With DFT (PBEsol), we obtain for AlB2-type HfB2 (P6/mmm) (remark: doubtful: two programs disagree under PBEsol) a phonon-limited basal-plane resistivity at 300 K of 4.427 micro-ohm cm, a c-axis resistivity due to electron-phonon scattering at 300 K of 5.504 micro-ohm cm and an EPC constant λ of 0.122. As measured, it has a resistivity of 10 μΩ cm and a resistivity of 11 μΩ cm.
Calculations on Ta₂AlC (R3m, rhombohedral) with PET-OMat-S (machine-learned potential) yield an E_f of -0.55 eV atom⁻¹.
With DFT (PBEsol), we obtain for Al₄CO₄ (Cmc2₁, orthorhombic) (+0.75% uniaxial strain along [001]) a strain energy per atom of 0.332 meV per atom and an axial stress under uniaxial loading (tensile positive) of 1.144 GPa.
Calculations on La3CuSnSe7 (P63) (-2.4% biaxial strain in the (0001) plane) with DFT (PBEsol) (remark: doubtful) yield a total (electronic + ionic) dielectric constant of 18.0.
Calculations on L10 VPt with DFT (PBEsol) yield a N(E) within ~0.2 eV of E_F of 0.682 states/eV per atom, a Fermi-surface average of v_F of 4.636 10⁵ m/s, a direction-averaged Drude plasma frequency of 5.725 eV, an ω_p (basal plane) of 5.849 eV, an unscreened plasma frequency along c of 5.468 eV and a (ρλ)_avg over directions of 8.374 10⁻¹⁶ Ω m².
Calculations on SrCa₅O₆ (C2/m, monoclinic) with hybrid DFT (HSE06) yield an average nearest-neighbor distance around Ca (CN = 6) of 2.419 Å.
Calculations on In₅AlAs₃Bi₃ (P3m1, trigonal) (on the lattice of In5AlAs3Sb3) with DFT (r2SCAN) (remark: without LO-TO splitting) yield a highest Γ-point phonon frequency of 359 cm⁻¹.
With DFT (PBEsol), we obtain for SrCa₂Sb₂ (P-3m1, trigonal) a lowest q = 0 optical phonon frequency ν_opt (minus sign if imaginary) of 74.47 cm⁻¹, an ε_∞ (isotropic average) of 8.288 and an isotropically averaged refractive index n(λ → ∞) of 2.879.
Calculations on NbRu₂In (Fm-3m, cubic) with DFT (r2SCAN) yield a N(E) within ~0.4 eV of E_F of 0.205 states/eV per atom and a Γ-point frequency of the computational cell's topmost phonon branch of 229.1 cm⁻¹.
Calculations on CdMg₂S₂Se (R3m, rhombohedral) with DFT (PBEsol) (remark: without LO-TO splitting) yield a highest Γ-point phonon frequency of 336 cm⁻¹.
With DFT (PBEsol), we obtain for CrMo₂Fe₆Si₃ (Immm, orthorhombic) (remark: without LO-TO splitting) a highest Γ-point phonon frequency of 382 cm⁻¹.
Calculations on CsClBr6 (R-3m) with hybrid DFT (HSE06) yield a calculated E_g (direct) of 2.419 eV.
With DFT (PBEsol), we obtain for rhombohedral KNbO3 (R3m) (-1.5% uniaxial strain along [1-100]) an atomic volume of 12.8 A^3/atom. Experiment gives unstrained KNbO3 (P4mm) a volume of 12.98 Å³/atom (diffraction).
Calculations on InGaTe2 (I4/mcm) (-0.5% uniaxial strain along [100]) with BEEF-vdW yield a strain energy per atom of 0.076 meV per atom and an axial stress under uniaxial loading (tensile positive) of -0.115 GPa.
With r2SCAN+D3(BJ), we obtain for LiSc2TaO6 (R3) a lowest q = 0 optical phonon frequency ν_opt (minus sign if imaginary) of 167.1 cm⁻¹, an ε_∞ (isotropic average) of 4.161, an isotropically averaged refractive index n(λ → ∞) of 2.040 and a birefringence Δn (n_e − n_o) of -0.064.
Calculations on CsKAs2O4 (C2) with DFT (PBEsol) (remark: doubtful) yield a conduction-band effective mass of 0.95 m0.